First-principles data

We ran PBEsol on Cd3S2Se in R3m (remark: doubtful) and found that its static dielectric constant is 10.3.
When CaTiO3 in R-3 is calculated with PBEsol, the bulk modulus is 147 GPa. In experiments on CaTiO3 (perovskite, Pnma), the bulk modulus is 177 GPa (adiabatic).
We ran PBEsol+D3(BJ) on Mg2In2Se5 in P-3m1 (remark: doubtful: it includes the strain energy of another functional's geometry) and found that its formation energy is -0.81 eV per atom.
When HgTe in F-43m is calculated with rev-vdW-DF2, the volume is 35.9 Å³ per atom. In the lab, it shows a volume of 34.01 Å³/atom (diffraction).
When ZrSn2Te6 in C2/m is calculated with r2SCAN+D3(BJ) (remark: doubtful: it relaxed to a cell whose proportions differ from the given one's by over 8%), the bulk modulus is 26 GPa.
We ran r2SCAN on YHf2Rh3 in P4/mmm and found that its resistivity times mean free path, ρλ (along c) is 14.69 10⁻¹⁶ Ω m².
We ran PBEsol on Mo2CuGa in Pmmm and found that its volume is 14.1 Å³ per atom.
When Ta3MoSi2 in Fmm2 is calculated with HSE06, the volume is 15.6 Å³ per atom.
When Ca2MgNP in P4/mmm is calculated with optPBE-vdW, the calculated band gap is 0.00 eV.
We ran MACE-MPA-0 (machine-learned potential) on LuZnPO in R-3m and found that its formation energy is -1.94 eV per atom.
We ran HSE06 on HfPdCuSi2 in I-4m2 and found that its lowest optical phonon at the zone centre (negative if imaginary) is 105.3 cm⁻¹.
When Cd3Zn5O8 in P3m1 is calculated with PBEsol, the lowest optical phonon at the zone centre (negative if imaginary) is 23.69 cm⁻¹, the mean lattice thermal conductivity at 300 K is 8.677 W/(m K), the lattice thermal conductivity across the c axis at 300 K is 10.87 W/(m K), the lattice thermal conductivity along the c axis at 300 K is 4.286 W/(m K) and the mean lattice thermal conductivity at 300 K with a single isotope of each element is 9.082 W/(m K).
We ran PBEsol on Co2Al2Si in P-3m1 (+2% uniaxial strain along [0001]) and found that its volume is 12.8 Å³ per atom.
We ran WC on RbKPdBr4 in Pmmm (+1.12% shear strain between [001] and [100]) and found that its calculated smallest direct gap is 1.217 eV.
We ran r2SCAN on Hg2MgSeTe2 in Cm and found that its formation energy is -0.52 eV per atom.
When SrHfO3 in Cmcm (on the lattice of SrPtO3) is calculated with MACE-MPA-0 (machine-learned potential) (remark: without LO-TO splitting), the highest zone-center phonon frequency is 817 cm⁻¹.